{"compound": "wurtzite ZnTe", "space_group": "P63mc", "method": "r2SCAN meta-GGA", "theoretical Eg [eV]": 1.84, "experimental value": "ZnTe (P63mc): band gap = 2.3 eV (nanostructure, micro-photoluminescence of single nanowires at room temperature)"}
{"compound": "rhombohedral thallium indium chloride TlInCl3", "space_group": "R3", "system": "biaxially strained by +0.75% in the (0001) plane", "method": "WC", "theoretical Eg [eV]": 1.85}
{"compound": "tetragonal GaInB2N4", "space_group": "I-42m", "system": "-0.8% strain applied along the [001] axis", "method": "DFT-LDA", "theoretical Eg [eV]": 2.10}
{"compound": "rhombohedral manganese hafnium fluoride MnHfF6", "space_group": "R-3", "system": "at the lattice parameters of MnTiF6", "method": "HSE06 hybrid DFT", "theoretical Eg [eV]": 5.90}
{"compound": "MgAg2Al2", "space_group": "C2/m", "system": "+2.4% biaxial strain in the (001) plane", "method": "DFT (PBEsol)", "theoretical Eg [eV]": 0.00}
{"compound": "orthorhombic Sn3La2SiSb2", "space_group": "Fmmm", "method": "HSE06 hybrid DFT", "theoretical Eg [eV]": 0.00}
{"compound": "monoclinic yttrium scandium oxide YScO4", "space_group": "Cm", "system": "under an applied pressure of 3 GPa", "method": "r2SCAN+D3(BJ)-ATM", "theoretical Eg [eV]": 4.16}
{"compound": "thortveitite-type Sc2Ge2O7", "system": "(100)-plane biaxial strain: +3%, cell clamped out of plane", "method": "HSE06 hybrid DFT", "theoretical Eg [eV]": 5.84}